Within r2SCAN, MnIr2 (space group Pnma) is found to have a V/N of 13.8 A^3/atom.
When C16H12F16I2N2 (P-1) is measured, the volume is 12.42 Å³/atom (200 K, diffraction). C16H12F16I2N2 (space group P-1) was studied in r²SCAN+rVV10, where its V/N equals 11.5 A^3/atom.
MnAu2Zn6 (space group C2/m) was studied in r2SCAN, where its V/N equals 14.9 A^3/atom.
Ru3RhAl4 (space group P4/mmm) was studied in r2SCAN, where its V/N equals 13.2 A^3/atom.
Ta3RuPt2 (space group Pmma) was studied in r2SCAN, where its V/N equals 16.0 A^3/atom.
CuBeCr4Se8 (space group F-43m) was studied in r2SCAN, where its V/N equals 19.6 A^3/atom.
Within r2SCAN, Ca2Ag2Sn (space group C2/c) is found to have a V/N of 24.7 A^3/atom.
NaTl3Mn2Cl8 (space group P-3m1) was studied in r²SCAN+U+rVV10, where its V/N equals 28.4 A^3/atom.